First-principles data

compound; symmetry; case; functional; remark; result; experiment
Cu2MgO4Si; P-3m1; -; SevenNet-0 (machine-learned potential); -; cell volume per atom 10.9 Å³/atom; -
HfTaW4; F-43m; -; vdW-DF-C09; doubtful: it includes the strain energy of another functional's geometry; ΔEf -0.03 eV/atom; -
Al3GaAs4; P-43m; +1.5% biaxial strain in the (111) plane; PBEsol+D3(BJ); doubtful: it includes the strain energy of another functional's geometry; energy relative to the unstrained structure 18.58 meV atom⁻¹; -
monoclinic HfO2; P21/c; -; LDA; doubtful: it includes the strain energy of another functional's geometry; ΔEf -4.05 eV/atom; formation enthalpy -1113 kJ/mol (monoclinic, 298 K)
AgGdPb; P63/mmc; -; PBEsol; -; magnetic moment 2.43 Bohr magnetons per atom; -
AlGaO3; R3c; -; r2SCAN; -; computed VBM–CBM gap 4.81 eV; AlGaO3 (alloy, R-3c): band gap 6.45 eV (film, XPS energy-loss onset)
ordered In0.5Ga0.5S0.25Se0.75; P3m1; -; PBE+D3(BJ); -; cell volume per atom 26.1 Å³/atom; -
Cl2CuH4O2; C2/m; -; r2SCAN; "not the ground state; doubtful"; cell volume per atom 12.3 Å³/atom; Cl2CuH4O2 (Pmna): volume 12.24 Å³/atom (100 K, diffraction)
CSi; Imm2; -; PBE; -; "Hill shear modulus 131.2 GPa; polycrystalline Young's modulus (Hill) 317.6 GPa; Poisson's ratio (Hill) 0.211; longitudinal sound velocity vl (polycrystalline) 11.12 km/s; aggregate shear-wave velocity VS 6.732 km/s"; "CSi (alpha, P63mc): shear modulus 192 GPa (293 K); CSi (phase not stated): Young's modulus 400 GPa (fibre), Poisson's ratio 0.19 (bulk value), longitudinal speed of sound 13.06 km/s (approximate), transverse speed of sound 7.27 km/s (approximate)"
N8Pb3Si3; Pm; -; PET-MAD-S 1.6 (machine-learned potential); without LO-TO splitting; ω_max(Γ) 1009 cm⁻¹; -
L12 PdAu3; Pm-3m; -3% uniaxial strain along [001]; EAM (force field); -; "energy relative to the unstrained structure 2.389 meV atom⁻¹; stress along the uniaxial loading direction (positive for tension) -1.478 GPa"; -
Fe2Ni; P-3m1; -; PBE; -; "DOS near EF (about ±0.2 eV) 0.961 states/eV per atom; mean carrier speed at the Fermi energy 3.023 10⁵ m/s; spin polarisation of the electronic states near the Fermi level -61.54 %; highest spin moment of any atom 2.522 μB"; -
GeIn2O7Si; Cm; under biaxial strain of +0.8% in the (001) plane; HSE06@PBE; -; computed VBM–CBM gap 4.19 eV; -
YScGaN3; C2/m; -; PBE; -; cell volume per atom 12.3 Å³/atom; -
S2Se2SnTa; P3m1; -; PBE+D3(BJ); -; ΔEf -0.54 eV/atom; -
Al2LaO6Y; P4/mmm; -; RPBE; -; ΔEf -3.04 eV/atom; -
NaTlO; P63mc; +1% biaxial strain in the (0001) plane; PET-OMat-S (machine-learned potential); -; cell volume per atom 21.6 Å³/atom; -
ordered BaZr0.5Ti0.5O3; Fm-3m; -; rigid-ion Morse (force field); -; cell volume per atom 13.7 Å³/atom; -
ordered Sn1.5Ge0.5SiN4; Pm; -; PBE; -; cell volume per atom 14.0 Å³/atom; -
O6SnSr2Zr; P4/m; under biaxial strain of +1% in the (001) plane; PBEsol; -; "a 5.758 Å; lattice parameter c 4.122 Å; density 5.846 g/cm^3; mean nearest-neighbor separation 2.177 Å; shortest bond length from Sn to its first coordination sphere 2.061 Å; maximum distance from Sn to its first-shell neighbors 2.063 Å"; -
TaW; Cmmm; -; PBE; -; cell volume per atom 17.0 Å³/atom; -
ordered W0.75Mo0.25Se2; Pmm2; under biaxial strain of -0.75% in the (010) plane; r2SCAN+rVV10; -; computed direct band gap 1.139 eV; -
O6Si2Ti; C222; under 6 GPa pressure; PBEsol; -; "a 5.067 Å; cell parameter along the b axis 9.191 Å; lattice parameter c 5.770 Å; density 2.472 g/cm^3; mean nearest-neighbor separation 1.625 Å; shortest bond length from Si to its first coordination sphere 1.600 Å"; -
ferroelectric LiNbO3; R3c; -2% uniaxial strain along [1-100]; MACE-MPA-0+D3(BJ) (machine-learned potential); -; "energy relative to the unstrained structure 2.134 meV atom⁻¹; stress along the uniaxial loading direction (positive for tension) -3.259 GPa"; -